Calculated properties

[r2SCAN meta-GGA] Y2WMoSi2C (space group Cm, no. 8): shortest C–neighbor distance in the first coordination shell = 1.996 Å, longest C–X distance (X = first-shell neighbor) = 2.014 Å
[PET-OMat-S (machine-learned potential)] Ti3MoCo4 (space group R-3m, no. 166): Voigt–Reuss–Hill shear modulus = 58.57 GPa, Young's modulus (Voigt–Reuss–Hill average) = 157.0 GPa, C11 = 251.1 GPa, C12 = 127.4 GPa, C13 = 110.3 GPa, C33 = 275.2 GPa
[DFT (PBEsol)] Ba4Zr3TiO12 (space group P4/mmm, no. 123), 4 GPa: calculated energy band gap = 1.89 eV
[DFT (PBEsol)] Li2MnCl4 (space group I-4, no. 82), all spins aligned parallel: cell length a = 5.426 Å, cell parameter along the c axis = 11.00 Å, density = 2.160 g/cm³, average nearest-neighbor distance ⟨d_NN⟩ = 2.340 Å
[DFT (PBEsol)] Zr8C4O (space group P-4m2, no. 115), (001) biaxial strain, ε = +0.5%: average volume per atom = 15.5 Å³ per atom
[r2SCAN meta-GGA] Ni5IrGe3 (space group Amm2, no. 38): θ_D^el = 379.9 K
[AM05] CePd2In (space group Fm-3m, no. 225): average volume per atom = 19.6 Å³ per atom; vs lab value: CePd2In (P63/mmc): volume 21.32 Å³/atom (diffraction)
[rSCAN] Mn2CoAl3 (space group P4/mmm) (remark: doubtful: it includes the strain energy of another functional's geometry): heat of formation = -0.39 eV atom⁻¹